Calculated properties

triclinic Al$_2$Ga$_4$P$_3$As$_3$ (space group P1, triclinic), -2% strain applied along the [010] axis / DFT-PBEsol / mean atomic volume 21 Å³ per atom
hexagonal GeTe (space group P6$_3$mc, hexagonal) / DFT (LDA) / mean atomic volume 31 Å³ per atom; vs experimental value: GeTe (Fm-3m): volume = 27.27 Å³/atom (diffraction)
trigonal ordered Na$_{0.5}$Li$_{0.5}$S (space group P3m1, trigonal), biaxially strained by -1.5% in the (0001) plane / PET-OMat-S (machine-learned potential) / mean atomic volume 19 Å³ per atom
orthorhombic FeZnSn$_8$ (space group C222, orthorhombic) / PET-OMat-S (machine-learned potential) / mean atomic volume 24 Å³ per atom
AuIn4 (space group Ccce), -1.5% biaxial strain in the (001) plane / DFT-PBE / mean atomic volume 26 Å³ per atom
rhombohedral AgCrS$_2$ (space group R3m, rhombohedral) / DFT-r2SCAN / mean atomic volume 18 Å³ per atom; vs experimental value: volume = 17.93 Å³/atom (4 K, diffraction)
anatase HfO2 (space group I41/amd) / vdW-DF-C09 / mean atomic volume 14 Å³ per atom; vs experimental value: HfO2 (P21/c): volume = 11.53 Å³/atom (diffraction)
rhombohedral ordered Ge$_{0.5}$Si$_{1.5}$C$_3$ (space group R3m, rhombohedral), under 8 GPa pressure / GFN1-xTB (tight binding) / mean atomic volume 10 Å³ per atom
cubic ordered Ga$_{0.25}$Sc$_{0.75}$N (space group P$\bar{4}$3m, cubic) / DFT-r2SCAN / mean atomic volume 14 Å³ per atom
rhombohedral ordered Ga$_{0.5}$Al$_{1.5}$O$_3$ (space group R3, rhombohedral), biaxially strained by -0.75% in the (11$\bar{2}$0) plane / DFT-PBEsol / mean atomic volume 9 Å³ per atom
LaNiAl2 (space group Cmmm), +1.5% biaxial strain in the (001) plane / DFT-PBEsol / mean atomic volume 20 Å³ per atom
baddeleyite-type TiO$_2$ (space group P2$_1$/c, monoclinic), under 7.5 GPa pressure / DFT (LDA) / mean atomic volume 9 Å³ per atom; vs experimental value: TiO2 (P21/c) at ambient pressure: volume = 8.68 Å³/atom (diffraction)
L12 LaSn$_3$ / DFT-r2SCAN / mean atomic volume 28 Å³ per atom; vs experimental value: volume = 27.17 Å³/atom (diffraction)
hexagonal TaSn (space group P$\bar{6}$m2, hexagonal) / DFT-PBE / mean atomic volume 29 Å³ per atom
rhombohedral CSi$_3$ (space group R$\bar{3}$m, rhombohedral) / MACE-MPA-0 (machine-learned potential) / mean atomic volume 15 Å³ per atom
cubic MgGdIr$_4$ (space group F$\bar{4}$3m, cubic) / PET-OMat-S (machine-learned potential) / mean atomic volume 18 Å³ per atom
orthorhombic CoCu$_3$ (space group Cmmm, orthorhombic) / SevenNet-0 (machine-learned potential) / mean atomic volume 12 Å³ per atom
In3Al3PAs5 (space group P3m1) / PET-OMAD-S (machine-learned potential) / mean atomic volume 25 Å³ per atom
tetragonal Cd$_2$HgTe$_3$ (space group I$\bar{4}$m2, tetragonal) / DFT-PBEsol / mean atomic volume 34 Å³ per atom
orthorhombic SrZrO$_3$ (space group Imma, orthorhombic) / DFT-PBE / mean atomic volume 14 Å³ per atom; vs experimental value: SrZrO3 (Pnma): volume = 13.79 Å³/atom (diffraction)
Ta (space group Im-3m) / r2SCAN+rVV10 / mean atomic volume 18 Å³ per atom; vs experimental value: volume = 18.01 Å³/atom (diffraction)
Ag2Al2SeS3 (space group C2), -3% biaxial strain in the (001) plane / DFT-PBEsol / mean atomic volume 21 Å³ per atom
SrCaZr2O6 (space group P4/mmm) / DFT-PBEsol / mean atomic volume 14 Å³ per atom
trigonal Mn$_2$FeO$_3$ (space group P$\bar{3}$m1, trigonal) / DFT-PBE / mean atomic volume 11 Å³ per atom
trigonal Se (space group P3$_1$21, trigonal) / DFT (LDA) / mean atomic volume 23 Å³ per atom; vs experimental value: volume = 27.10 Å³/atom (diffraction)
orthorhombic Al$_2$GaNi$_2$Nd (space group No. 63) / DFT-PBE / mean atomic volume 17 Å³ per atom
cubic TiC / rSCAN / mean atomic volume 10 Å³ per atom; vs experimental value: volume = 10.13 Å³/atom (diffraction)
trigonal In$_3$AlGa$_2$P$_3$As$_3$ (space group P31m, trigonal), biaxially strained by -1% in the (0001) plane / PET-OMAD-S (machine-learned potential) / mean atomic volume 24 Å³ per atom
orthorhombic HfWNbN$_3$ (space group Imm2, orthorhombic), under 16 GPa pressure / DFT-PBEsol / mean atomic volume 10 Å³ per atom
tetragonal La$_2$RuCuSb$_4$ (space group P$\bar{4}$m2, tetragonal), biaxially strained by -1% in the (100) plane / MACE-MPA-0 (machine-learned potential) / mean atomic volume 25 Å³ per atom
tetragonal SrC2 (space group I4/mmm) / DFT-r2SCAN / mean atomic volume 19 Å³ per atom; vs experimental value: volume = 19.09 Å³/atom (diffraction)
orthorhombic ordered Si$_{0.25}$Ge$_{0.75}$O$_2$ (space group Immm, orthorhombic) / DFT (LDA) / mean atomic volume 9 Å³ per atom